rhombohedral Ru<sub>2</sub>Cs<sub>3</sub>O<sub>8</sub> (space group R-3m, #166), double counting: following, kelvin: 600; PBEsol+DMFT at 600 K, paramagnetic; DMFT gap in the paramagnetic phase: 0.0 eV; maximum persistent local magnetic moment along one axis in the paramagnetic state (DMFT): 0.9 μ_B; max. local √⟨m_z²⟩ (DMFT): 1.82 μ_B
spinel manganese chromite, u: 8.0, double counting: following, kelvin: 600; PBEsol+DMFT at 600 K with U = 8 eV, paramagnetic; DMFT gap in the paramagnetic phase: 3.5 eV; maximum persistent local magnetic moment along one axis in the paramagnetic state (DMFT): 4.8 μ_B; max. local √⟨m_z²⟩ (DMFT): 4.85 μ_B; vs experimental value: MnCr2O4 (Fd-3m): band gap = 2.5 eV (single crystal, 10 K, optical conductivity onset from reflectivity)